| Compound | Symmetry | Case | Functional | Remark | Result | experiment |
|---|---|---|---|---|---|---|
| Al2C3N3Nb8 | P-3m1, no. 164 | - | DFT (PBEsol) | - | E_f -0.92 eV/atom | - |
| Ga2PAs | R3m | R3m order with 38% unlike pairs | DFT (PBE) | - | calculated VBM–CBM gap 0.70 eV | Ga2PAs (alloy, F-43m): band gap = 2.0 eV (300 K) |
| MgO2Zn | P3m1, no. 156 | -2.25% biaxial strain in the (0001) plane | DFT (PBEsol) | - | ε(0) 7.3 | - |
| Ni3Ga2Sn2 | Cm | - | DFT (PBE) | - | E_f -0.24 eV/atom | - |
| full-Heusler AlCrMn2 | - | - | DFT (PBEsol) | doubtful | mass density 6.932 g/cc; average distance from each atom to its closest neighbor 2.449 Å; unit-cell edge length a 5.656 Å; average distance from the Mn site to its 8 nearest neighbors 2.449 Å | - |
| CdO2Pb | - | sheet | DFT (PBE) | - | calculated VBM–CBM gap 1.51 eV | - |
| MoS2Se2W | P-6m2, no. 187 | -1.5% biaxial strain in the (0001) plane | r2SCAN+rVV10 | - | calculated VBM–CBM gap 0.89 eV | MoS2Se2W (alloy, P63/mmc): optical gap = 1.74 eV (nanostructure, UV-Vis absorbance) |
| P4Sn3 | P6_3/m, no. 176 | - | DFT (LDA) | without LO-TO splitting | ω_max(Γ) 378 1/cm | - |
| CaCo2O4 | Fd-3m, no. 227 | - | DFT (r2SCAN) | - | volume per atom 10.7 Å^3/atom | - |
| MgZn5S3Se3 | P3m1 | - | DFT (PBE) | - | CBM effective mass 0.14 mₑ | - |
| Na3Cl2Br | I4/mmm | - | DFT (PBEsol) | without LO-TO splitting | ω_max(Γ) 184 1/cm | - |
| Hf2PbC | P63/mmc | - | DFT (PBE) | - | E_f -0.65 eV/atom | - |
| GaInSeTe | - | sheet, +1.2% biaxial strain in its plane | AM05 | doubtful | electron affinity (EA) 4.42 eV | - |
| Cd3Al2O6 | R3m | - | SevenNet-0 (machine-learned potential) | - | E_f -1.74 eV/atom | - |
| In2GaAs3 | P3m1 | on the lattice of In2GaP3 | DFT (PBEsol) | - | softest optical mode frequency at q = 0 (negative if unstable) 26.17 1/cm | - |
| CdSSeSn | P4/mmm, no. 123 | - | MACE-MPA-0 (machine-learned potential) | - | softest optical mode frequency at q = 0 (negative if unstable) -50.93 1/cm | - |
| NiSb2Sn2 | P-3m1, no. 164 | at 2 GPa | PET-MAD-S 1.6 (machine-learned potential) | - | volume per atom 23.2 Å^3/atom | - |
| AlCuO2 | I-42d, no. 122 | +1.6% biaxial strain in the (001) plane | DFT (PBEsol) | - | unit-cell edge length a 4.586 Å; unit cell dimension c 8.346 Å; mass density 4.637 g/cc; average distance from each atom to its closest neighbor 1.859 Å; distance from oxygen to the closest atom in its first coordination shell 1.777 Å; distance from O to its farthest first-shell neighbor 1.777 Å | unstrained AlCuO2 (delafossite, R-3m): density = 5.06 g/cm³ |
| SnPtS4 | C2/m | -2% biaxial strain in the (100) plane | MACE-MPA-0+D3(BJ) (machine-learned potential) | - | volume per atom 20.5 Å^3/atom | - |
| BaO4PtSr | I4mm, no. 107 | - | MACE-MPA-0 (machine-learned potential) | without LO-TO splitting | ω_max(Γ) 538 1/cm | - |
| CoFeNi3Pt3 | Pmm2, no. 25 | - | PET-OMat-S (machine-learned potential) | - | K_0 143 GPa | - |
| Al2As4InSc | P3m1, no. 156 | - | DFT (LDA) | - | unit-cell edge length a 4.102 Å; unit cell dimension c 27.27 Å; mass density 4.291 g/cc; average distance from each atom to its closest neighbor 2.500 Å; distance from arsenic to the closest atom in its first coordination shell 2.436 Å; distance from As to its farthest first-shell neighbor 2.632 Å | - |
| AsIn6P5 | Pm, no. 6 | - | hybrid DFT (HSE06) | - | calculated VBM–CBM gap 1.30 eV | - |
| Mn3NZn | Pm-3m, no. 221 | -2% biaxial strain in the (001) plane | PET-OMat-S (machine-learned potential) | - | volume per atom 10.7 Å^3/atom | unstrained Mn3NZn (Pm-3m): volume = 11.88 Å³/atom (diffraction) |
| O6Pb2TiZr | Pmm2, no. 25 | +1.5% biaxial strain in the (010) plane | LDA+U | - | energy relative to the unstrained structure 4.479 meV/atom; mean in-plane stress σ_∥ (positive = tensile) 3.483 GPa | - |
| Pb2AlTaO6 | Fm-3m | on the lattice of Ba2AlTaO6 | DFT (PBEsol) | - | average distance from each atom to its closest neighbor 2.143 Å; average distance from the Pb site to its 12 nearest neighbors 2.817 Å | - |
| Ge2O6TaY | Fm-3m, no. 225 | on the lattice of ScGe2TaO6 | DFT (PBE) | - | CBM effective mass 0.27 mₑ | - |
| MgO4ScY | Aem2, no. 39 | at 12 GPa | DFT (LDA) | - | calculated VBM–CBM gap 3.53 eV | - |
| O6Si2Zr | C222, no. 21 | - | GLLB-SC | doubtful | reciprocal of the direction-averaged inverse hole effective mass 2.479 mₑ | - |
| Ti2CS2 | I4/mmm | +1.12% shear strain between [110] and [001] | r2SCAN+rVV10 | - | calculated VBM–CBM gap 0.00 eV | - |
| 2H-CuGaO2 | P63/mmc | - | r2SCANh | - | calculated VBM–CBM gap 1.91 eV | CuGaO2 (phase not stated): optical gap = 3.6 eV (direct absorption edge, at F and L points) |
| AlAsGaP | Cm, no. 8 | +1.5% uniaxial strain along [100] | DFT (r2SCAN) | - | reciprocal of the direction-averaged inverse hole effective mass 0.259 mₑ; energy relative to the unstrained structure 1.961 meV/atom; axial stress under uniaxial loading (tensile positive) 1.945 GPa | - |